Simulation summary

According to DSH, Cu₂Bi₂O₂SSe (space group P4mm) (+2.4% uniaxial strain along [001], other dimensions held) has a computed smallest direct gap of 1.578 eV. Experimentally, unstrained BiCuOS0.5Se0.5 (alloy, P4/nmm) has a band gap of 0.89 eV (infrared diffuse reflectance).
At the DFT-PBEsol level, AsSAt (space group P2₁/m) shows a shear modulus (Hill average) of 6.66 GPa, a Young's modulus (Hill average) of 17.52 GPa, a Poisson's ratio (Hill average) of 0.316, a longitudinal speed of sound in a polycrystal of 2.052 km/s and a transverse speed of sound in a polycrystal of 1.065 km/s.